WC gives BiOF (R-3m) a calculated lowest direct bandgap of 3.048 eV. Experimentally, BiOF (P4/nmm) has a band gap of 3.93 eV (powder, diffuse reflectance).
PBE+D3(BJ) gives rock-salt CsCl a calculated E_gap of 4.97 eV. In the lab, CsCl (Pm-3m) shows a band gap of 8.3 eV.